The (0001) surface of Pt3AgSn6 (P-3m1) was studied in r²SCAN (remark: perhaps lowered by a distortion), where its surface energy γ equals 0.40 J/m².
T2-MgAl2C2 (P-3m1) (face: (0 0 1)) was studied in r²SCAN, where its mean specific surface energy of the Wulff polyhedron equals 1.58 J/m², its Wulff area fraction of the main facet family equals 64 %, its flatness of the equilibrium crystal shape equals 1.24, its elongation of the equilibrium crystal habit equals 1, its ECS sphericity equals 0.87 and its formation energy of a 5-nanometer particle equals -0.034 eV/atom.
Within PET-MAD, on structures that it relaxed and DFT didn't, Bi2CoNi2S2 (101) (I212121) (remark: on the second side of (101), next to Co) is found to have an activation energy for dissociative chemisorption of H2(g) (ML potential energies and geometries) of 0.60 eV, a dissociation barrier of adsorbed H2 (MLIP, on MLIP-relaxed structures) of 1.02 eV and a H2 dissociation TS energy from a machine-learning potential on structures it optimized of 0.60 eV.
CaGa2Sb2 (R-3m) was studied in HSE06, where its theoretical band gap equals 0.00 eV.
delafossite AgRhO2 (R-3m) was studied in r²SCAN, where its atomic volume equals 12.8 Å³/atom.
BiCa9Li2Ni4O32Si8 (P1) was studied in r²SCAN, where its crystallographic density D_x equals 3.69 g cm⁻³ and its crystal binding energy relative to isolated atoms equals 5.84 eV/atom.
Within PBEsol, Pd6SnY (Fm-3m) is found to have an E_f of -0.69 eV/atom.
Within r2SCAN+rVV10, As4Ge2PtSn (102) (I-42m) is found to have an E_vac − E_F of 4.62 eV.
IrSiTe (001) (P21/c) was studied in r2SCAN+rVV10, where its surface energy γ equals 1.40 J/m².
Within r2SCAN+U, FeGeO3 (iron metagermanate) (P1) is found to have an elastic shear modulus of 65 GPa and an elastic modulus of 176 GPa.
Within r²SCAN, AgCu4O8Zn (110) (I-4m2) is found to have a surface energy γ of 0.94 J/m².
Within r²SCAN, IrMgSn (Fddd) is found to have an E_f of -0.36 eV/atom.
Within r²SCAN, a (110) slab of BaFeO4 (barium ferrate) (Pnma) is found to have a surface energy γ of 0.42 J/m².
Within r2SCAN+rVV10, a neutral v_Te center in CsTe3YZn (Cmcm) is found to have a change in net magnetic moment per vacancy of 0.00 μ_B.
Within HSEsol, Br8Cl16Cs7LiPt4 (P2) is found to have an E_f of -1.31 eV/atom.
Within PBEsol, Au2Pt10Zr3 (P3m1) is found to have an elastic shear modulus of 86 GPa and an elastic modulus of 231 GPa.
O20SbTi6Zr3 (P2) (compare: mixture) was studied in BEEF-vdW, where its E_f (BEEF-vdW) equals -2.961 eV/atom, its σ(ΔE_f) over the BEEF-vdW ensemble equals 0.277 eV/atom, its spread in the energy relative to the mixture of competing phases equals 19 meV atom⁻¹ and its ensemble probability of stability against decomposition into its competing phases equals 7 %.
Be3N2 (Ia-3) was studied in r2SCAN+rVV10, where its E_f equals -1.26 eV/atom. When it is measured, the formation enthalpy is -140.6 kcal/mol (α, cubic, 298 K).
AuHf30SbC15Br29 (Cm) was studied in r²SCAN, where its E_f equals -1.29 eV/atom.
Within r2SCAN+U+rVV10, CuNa2O8S2 (P-1) is found to have an E_f of -1.70 eV/atom.
Within G₀W₀@r2SCAN (with r2SCAN's spin-orbit coupling added), KNbO9Si3 (P-6c2) is found to have a theoretical lowest direct G₀W₀ quasiparticle gap including SOC of 6.38 eV and a theoretical difference between the direct and fundamental band gaps (G0W0+SOC) of 0.00 eV.
Au3La3Sb4 (I-43d) was studied in HSE06, where its theoretical minimum direct band gap equals 1.02 eV and its theoretical SOC-corrected band gap equals 0.77 eV. As measured, it has a smallest direct gap of 0.7 eV (polycrystal, optical reflectivity) and a band gap of 0.15 eV (polycrystal, optical reflectivity).
Within r²SCAN, NbTc4Ti3 (103) (I4/mmm) is found to have an E_vac − E_F of 3.98 eV.
Within PBEsol, CaSn3 (Pm-3m) is found to have an elastic shear modulus of 28 GPa and an elastic modulus of 72 GPa.
Within PBEsol, CuNi2SiZn2 (103) (P4/mmm) (spin-paired calculation) is found to have an E_vac − E_F of 4.92 eV.
Within an estimate of Ce³⁺'s light (r2SCAN+U ΔSCF and a learned potential's force constants, scaled to measurement), Al17Gd8Lu4N3O45Si3 (P1) is found to have an estimated E_em (Ce³⁺, 5d→4f) of 1.95 eV.
AlFeNbOs (F-43m) was studied in r2SCANh, where its E_f equals -0.37 eV/atom.
BeF48Mn16Sr7 (Cm) was studied in HSE06, where its atomic volume equals 15.4 Å³/atom.
MgNa2Se4Si (C2) was studied in r²SCAN, where its conduction-band density of states effective mass equals 0.27 m0, its hole density-of-states effective mass equals 4.28 m0, its smallest vertical gap to the next band up among states near the conduction band edge equals 0.99 eV, its m*_e along the lightest axis equals 0.24 m0, its largest principal value of the conduction-band effective mass tensor equals 0.31 m0 and its energy separation between the CBM and the opposite-spin conduction band edge equals 0.00 eV.
Within r²SCAN, O8Ti3Zn2 (P63mc) is found to have a self-trapped hole (STH) level above E_v of 1.10 eV, a hole self-trapping energy of 0.47 eV and an O-centered hole polaron level depth of 1.10 eV.
Within r²SCAN, interstitial H in TiNb3Al8 (I4/mmm) is found to have an interstitial hydrogen binding energy of 0.97 eV, a ΔV on adding one H atom of 1.3 Å3 and a Δμ_tot of the cell upon incorporation of a single H atom of 0.35 μ_B.
Within r2SCAN+rVV10, MgH2 (magnesium hydride) (P-3m1) is found to have an atomic volume of 11.4 Å³/atom. In the lab, MgH2 (P42/mnm) shows a volume of 10.27 Å³/atom (diffraction).